Simulation summary

With r2SCAN+rVV10, we obtain for monoclinic B2C17N5 [Cm, monoclinic] a volume of 9 Å³ per atom. With r2SCAN meta-GGA, we obtain for monoclinic Cs2CuNbTe4 [C2, monoclinic] a volume of 41 Å³ per atom. Calculations on monoclinic Mg10Ni5Sc4O21 [C2/m, monoclinic] with r2SCAN+U yield a volume of 10 Å³ per atom. With r2SCAN+rVV10, we obtain for rhombohedral HgIn4As4Se [R3m, rhombohedral] a volume of 28 Å³ per atom. With r2SCAN meta-GGA, we obtain for tetragonal ordered Mg0.5Cd0.25Zn0.25Te [I-4, tetragonal] a volume of 33 Å³ per atom. Calculations on tetragonal Tl4UO5 [I4/m, tetragonal] with r2SCAN meta-GGA yield a volume of 20 Å³ per atom. Calculations on monoclinic lead(II) tellurate (PbTeO4) [C2/c, monoclinic] with r2SCAN+rVV10 yield a volume of 13 Å³ per atom. Calculations on triclinic AgBi16Zr15O56 [P1, triclinic] with r2SCAN meta-GGA yield a volume of 15 Å³ per atom. Calculations on cubic YScMg6 [Fm-3m, cubic] with r2SCAN meta-GGA yield a volume of 24 Å³ per atom. Calculations on monoclinic CaYScTiO6 [Pc, monoclinic] with r2SCAN meta-GGA yield a volume of 12 Å³ per atom. When Cu2Mo3Se4 (P-1) is measured, the volume is 18.30 Å³/atom (173 K, diffraction). With r2SCAN meta-GGA, we obtain for Cu2Mo3Se4 [P-1] a volume of 20 Å³ per atom. With r2SCAN meta-GGA, we obtain for LiV7O16 [P21/m] a volume of 11 Å³ per atom. Calculations on Mg20Sb13 [P-1] with r2SCAN+rVV10 yield a volume of 28 Å³ per atom. With r2SCAN+rVV10, we obtain for triclinic RhIrTa2Te4 [P-1, triclinic] a volume of 24 Å³ per atom. With r2SCAN meta-GGA, we obtain for trigonal Zr10Pb3B16 [P3m1, trigonal] a volume of 13 Å³ per atom. With r2SCAN meta-GGA, we obtain for trigonal Zr16Co2As17 [P-3m1, trigonal] a volume of 20 Å³ per atom. Experimentally, MnV2O6 (C2/m) has a volume of 11.39 Å³/atom (diffraction). Calculations on brannerite-type MnV2O6 [C2/m] with r2SCAN+U yield a volume of 11 Å³ per atom. With r2SCAN+rVV10, we obtain for Tl2Si4O9 [P63/m] a volume of 12 Å³ per atom. With r2SCAN meta-GGA, we obtain for tetragonal Sr2Sc7Hf2In3C3O2 [P4mm, tetragonal] a volume of 20 Å³ per atom. Calculations on orthorhombic NbNiTe2 [Pmna, orthorhombic] with r2SCAN+rVV10 yield a volume of 23 Å³ per atom. With vdW-DF-cx, we obtain for trigonal Rb5AgRh4I18 [P3m1, trigonal] a volume of 38 Å³ per atom. Calculations on monoclinic GdVAs30Te16Se32 [Cm, monoclinic] with r2SCAN+rVV10 yield a volume of 26 Å³ per atom. Calculations on rhombohedral Mg5Ta3N8 [R-3m, rhombohedral] with r2SCAN meta-GGA yield a volume of 10 Å³ per atom. With r2SCAN meta-GGA, we obtain for triclinic Ba3ZnNb32O56 [P1, triclinic] a volume of 13 Å³ per atom.